Al2Rh (P-62m, no. 189) was studied in DFT-PBEsol, where its density of states N(E) averaged over approximately EF ± 0.4 eV equals 0.303 states/eV per atom.
Within DFT-PBEsol, the neutral aluminum vacancy (site 2 of 3) in Al4Au3La2Ge (P-4m2, no. 115) (30 atoms/cell) is found to have a density of states N(E) averaged over approximately EF ± 0.4 eV of 0.476 states/eV per atom.
Sn4Cu11Ni (Pmm2, no. 25) was studied in hybrid DFT (HSE06), where its density of states N(E) averaged over approximately EF ± 0.4 eV equals 0.229 states/eV per atom.
The neutral cadmium vacancy (site 1 of 2) in SnCd4S5 (I4/mmm, no. 139) (50 atoms/cell) was studied in BEEF-vdW, where its density of states N(E) averaged over approximately EF ± 0.4 eV equals 0.118 states/eV per atom.
Within SG4, NbHf4C4N (R-3m, no. 166) is found to have a density of states N(E) averaged over approximately EF ± 0.4 eV of 0.228 states/eV per atom.
face-centered cubic cobalt metal was studied in DFT-PBEsol, where its density of states N(E) averaged over approximately EF ± 0.4 eV equals 1.146 states/eV per atom, its near-EF spin polarization equals -60.95 % and its highest spin moment of any atom equals 1.612 μB. As measured, Co (cubic close-packed (fcc), nanocrystalline, Fm-3m) has an ordered moment of 1.8 μB (film, 21.6 nm, for Co, 300 K, SQUID magnetometry).
Within DFT-PBEsol, a neutral Mg vacancy (site 1 of 5) in CaMg14Zr (P4/mmm) (32-atom cell) is found to have a density of states N(E) averaged over approximately EF ± 0.4 eV of 0.594 states/eV per atom.
The neutral antimony vacancy (site 1 of 5) in Ga2In5As2Sb5 (R3m, no. 160) (42 atoms/cell) was studied in hybrid DFT (HSE06), where its density of states N(E) averaged over approximately EF ± 0.4 eV equals 0.076 states/eV per atom.
Ni substituting for Si (site 3 of 3) in La2RhPt3Si4 (P-4m2) (25% Ni) was studied in TPSS (remark: doubtful: the average over energy may be far from the value at the Fermi level itself, and can even change the other way), where its density of states N(E) averaged over approximately EF ± 0.4 eV equals 0.573 states/eV per atom.
Within DFT-PBEsol, GaIn2BSb4 (Pmm2, no. 25) is found to have a density of states N(E) averaged over approximately EF ± 0.4 eV of 0.098 states/eV per atom.
Within HSE12, iron on the bismuth site in Bi2Ta3S6 (P63/mcm, no. 193) (1/8 substitution) is found to have a density of states N(E) averaged over approximately EF ± 0.4 eV of 0.237 states/eV per atom, a near-EF spin polarization of 12.85 %, a net spin magnetization integrated over the cell of 1.294 μB and a highest spin moment of any atom of 2.561 μB.
Pt4Ru4Mo4W3Ta (Immm, no. 71) was studied in hybrid DFT (HSE06), where its density of states N(E) averaged over approximately EF ± 0.4 eV equals 0.461 states/eV per atom and its excess enthalpy over a mechanical mixture of Pmmm WMoRuPt and Pmmm TaMoRuPt equals -5.310 meV atom⁻¹.